Calculated properties

According to r²SCAN, Ca₄Nb₂O₉ (space group P3̄c1) (remark: with a line 86% as strong at 328 cm⁻¹) has a position of the strongest Raman peak between 120 and 400 cm⁻¹ of 208 cm^-1. According to r²SCAN, monoclinic HfO₂ (space group P2₁/c) (remark: with a line 99% as strong at 395 cm⁻¹) has a position of the strongest Raman peak between 120 and 400 cm⁻¹ of 146 cm^-1. At the r²SCAN level, Ti3SnO8 (space group P2) (remark: with a line 93% as strong at 188 cm⁻¹) shows a position of the strongest Raman peak between 120 and 400 cm⁻¹ of 202 cm^-1. According to r²SCAN+rVV10, o'-P2O5 (space group Pnma) (remark: with a line 85% as strong at 286 cm⁻¹) has a position of the strongest Raman peak between 120 and 400 cm⁻¹ of 308 cm^-1. According to r²SCAN+rVV10, Cl₅DyNa₂ (space group Pnma) (window: 120 400) has a position of the strongest Raman peak between 120 and 400 cm⁻¹ of 271 cm^-1, a Raman efficiency of the most intense line between 120 and 400 cm⁻¹ of 34.2 10⁻⁹ per cm and steradian, a total Raman dS/dΩ (non-LO modes, 120–400 cm⁻¹) of 104.7 10⁻⁹ per cm and steradian, an integrated intensity of the strongest Raman peak between 120 and 400 cm⁻¹ relative to the whole spectrum of 24 % and a maximum phonon frequency ω_max at the Gamma point (no NAC) of 286 cm^-1. According to r²SCAN, HfLiNaO₃ (space group C2/c) (remark: with a line 85% as strong at 337 cm⁻¹) has a position of the strongest Raman peak between 120 and 400 cm⁻¹ of 213 cm^-1. According to r²SCAN+rVV10, Y2O2Se (space group P-3m1) (remark: with a line 70% as strong at 258 cm⁻¹) has a position of the strongest Raman peak between 120 and 400 cm⁻¹ of 141 cm^-1. At the r²SCAN level, Lu₂O₃ (space group Ia3̄) (window: 120 400) shows a position of the strongest Raman peak between 120 and 400 cm⁻¹ of 393 cm^-1, a Raman efficiency of the most intense line between 120 and 400 cm⁻¹ of 94.9 10⁻⁹ per cm and steradian, a total Raman dS/dΩ (non-LO modes, 120–400 cm⁻¹) of 105.8 10⁻⁹ per cm and steradian, an integrated intensity of the strongest Raman peak between 120 and 400 cm⁻¹ relative to the whole spectrum of 64 % and a maximum phonon frequency ω_max at the Gamma point (no NAC) of 615 cm^-1. Experimentally, Lu2O3 (Ia-3) has a highest zone-centre phonon of 612 cm⁻¹ (Raman).